potassium tribromide (KBr$_3$) in #2 was studied in LDA, where its calculated E$_g$ (direct) equals 1.354 eV.

Within PET-OMat-S (machine-learned potential), a neutral As-on-P antisite (site 1 of 4) in In5GaP4As2 in P3m1 (36-atom cell, from the pure elements) is found to have an E$_f$ of 0.04 eV.

Within BEEF-vdW, the point defect V$_\text{Fe}^{0}$ in A-site-ordered perovskite Cu$_3$Fe$_4$LaO$_{12}$ (40-atom cell, chemical potentials of the pure elements) (remark: doubtful: it includes the strain energy of another functional's geometry) is found to have an E$_f$ of 3.65 eV.

The (101) surface of Zn2GeTe4 in I-42m (21.3 Å film) was studied in HSE06, where its IP equals 5.67 eV.

Within GAM, a neutral La vacancy in La2Ni3P4 in P-4m2 (36-atom cell, from the pure elements) (remark: doubtful: it includes the strain energy of another functional's geometry) is found to have an E$_f$ of 3.61 eV.

The (101) surface of Co$_4$Fe in #87 (7.6 Å thick layer) was studied in WC, where its magnetic moment equals 2.04 Bohr magnetons per atom.

A (100) film of Mn$_5$Ge (around 7 angstroms thick, outermost manganese swapped out for copper) was studied in HSE06, where its N(E) within ~0.2 eV of E$_F$ equals 0.381 states/eV per atom, its spin polarization ratio near the Fermi energy equals -19.77 % and its maximum site-projected spin moment equals 4.278 Bohr magnetons.

A neutral Ba vacancy (19-fold site) in Ba2PdAuAl4 in Amm2 (32-atom cell, from the pure elements) was studied in PBEsol, where its E$_f$ equals 2.57 eV.

The point defect V$_\text{Fe}^{0}$ in Co$_3$Fe in #129 (calculated in a cell of 32 atoms) was studied in r²SCAN+rVV10, where its N(E) within ~0.4 eV of E$_F$ equals 0.754 states/eV per atom, its spin polarization ratio near the Fermi energy equals -66.29 %, its net spin magnetization integrated over the cell equals 65.64 Bohr magnetons and its maximum site-projected spin moment equals 3.011 Bohr magnetons.

Within r2SCAN, V$_9$Se$_8$ in #1 is found to have a N(E) within ~0.4 eV of E$_F$ of 0.609 states/eV per atom.

Within r²SCAN+SOC, a neutral V-on-W antisite in VWCr2 in P4/mmm (32-atom cell, from the pure elements) is found to have an E$_f$ of -0.16 eV.

Within PBEsol, the (100) surface of CaAg2SnS4 in I-42m (9.2 Å film) is found to have a conduction band minimum below the vacuum level of 4.07 eV.

Within PBEsol, the (100) surface of CdZn4S2Se3 in Imm2 (3.9 Å film) is found to have a surface energy σ of 0.35 J/m².

Within PBEsol, UNa$_4$O$_5$ in #87 is found to have a cell parameter a of 7.553 Å and a lattice constant c of 4.600 Å. Measurements on it find a = 7.549, c = 4.637 Å (300 K, powder X-ray diffraction).

ordered AlP$_{0.25}$As$_{0.75}$ in #38 was studied in r2SCAN, where its calculated largest energy gap near the Fermi level equals 1.649 eV and its calculated highest occupied to lowest unoccupied eigenvalue gap equals 1.649 eV.

Within PBEsol, AlIn$_4$P$_2$As$_3$ in #8 is found to have an average electron effective mass of 0.03 mₑ.

The (100) surface of NiSr$_2$O$_3$Cl in #129 (5.7 Å thick layer) was studied in PBEsol+DMFT, where its long-time d-shell moment in the paramagnet (maximum over sites) equals 1.322 Bohr magnetons, its largest instantaneous d-shell magnetic moment equals 1.583 Bohr magnetons and its quasi-particle mass in units of the bare band mass equals 3.024.

Rh2NiInC in P4/mmm was studied in PBEsol, where its bulk elastic modulus equals 231 GPa.

A sheet of LaH2Cl in R-3m (2 layers) was studied in HSE06+D3, where its calculated E$_{gap}$ equals 3.18 eV.

Within HSE06, the point defect In$_\text{Ag}$ in AgAu$_4$ in #139 (1 of 5 replaced) is found to have a N(E) within ~0.4 eV of E$_F$ of 0.224 states/eV per atom.

Within r²SCAN+D3(BJ), the point defect W$_\text{Ti}$ in MoTi$_2$Zr in #123 (1 of 16 replaced) is found to have an energy of substitution of -0.02 eV.

Within r2SCAN, the point defect Nb$_\text{Ta}^{0}$ (site 4 of 4) in Nb$_5$Ta$_8$ in #2 (calculated in a cell of 26 atoms) is found to have a mean radial shift ⟨Δr⟩ of the defect's first neighbours (negative if inward) of 0.003 Å and a displacement d$_{max}$ of the most displaced host atom of 0.024 Å.

Within LDA, CsF$_2$ in #139 (remark: doubtful: it includes the strain energy of another functional's geometry) is found to have an E$_{form}$ of -1.97 eV per atom.

The point defect Vac$_\text{O}^{0}$ (site 3 of 4) in VMnMgP$_2$O$_8$F$_2$ in #2 (calculated in a cell of 30 atoms) was studied in vdW-DF-cx, where its net spin magnetization integrated over the cell equals 12 Bohr magnetons and its maximum site-projected spin moment equals 4.189 Bohr magnetons.

Within r2SCAN, the (010) surface of ZrTe2 in C2/m (11.6 Å film) is found to have a N(E) within ~0.2 eV of E$_F$ of 0.205 states/eV per atom.

ordered Mg$_{0.5}$Zn$_{0.5}$Te in #31 was studied in PET-OMAD-S+D3(BJ) (machine-learned potential), where its volume per atom equals 29.4 Å³/atom.

Within PBEsol, the (001) surface of CuBaSi in #198 (9.8 Å thick layer) is found to have a WF of 3.02 eV.

Within PBEsol, the (11-20) surface of IrZrAs in #187 (8.7 Å thick layer) is found to have a WF of 4.15 eV.

A (110) film of ZnNi$_4$ (slab thickness ca. 12 Å, Miller indices {210} in the underlying cubic lattice, Pt substitution at the outermost Ni positions) was studied in HSE06, where its calculated E$_{gap}$ equals 0.00 eV.

In$_3$Ti$_4$Hf$_2$ in #12 was studied in r2SCAN, where its cell parameter a equals 14.93 Å, its unit-cell edge length b equals 3.211 Å, its lattice constant c equals 7.901 Å, its density equals 8.391 g cm⁻³, its average distance from each atom to its closest neighbor equals 2.889 Å and its β angle of the conventional unit cell equals 111.1 °.

Within HISS, the (11-20) surface of ScYSe$_2$ in #164 (9.5 Å thick layer) is found to have a N(E) within ~0.2 eV of E$_F$ of 0.530 states/eV per atom.

Within r2SCAN, the point defect W$_\text{Ga}$ in L12 GaFe$_3$ (1 of 8 replaced) is found to have a N(E) within ~0.4 eV of E$_F$ of 0.564 states/eV per atom, a spin polarization ratio near the Fermi energy of -37.23 %, a net spin magnetization integrated over the cell of 55.84 Bohr magnetons and a maximum site-projected spin moment of 2.523 Bohr magnetons.